Simulation summary

When undoped Li2ZnSnS4 (Pc) is measured, the band gap is 2.87 eV (powder, diffuse reflectance). We ran DFT-HSE06 on Au on the Zn site (AuZn) in wurtz-kesterite Li2ZnSnS4 (12.5% Au doping) and found that its calculated largest Eg near the Fermi energy is 1.911 eV, its calculated HOMO-LUMO energy gap ΔEHL is 1.087 eV, its net spin magnetic moment per cell is 1 μ_B and its maximum site-projected spin moment is 0.297 μ_B.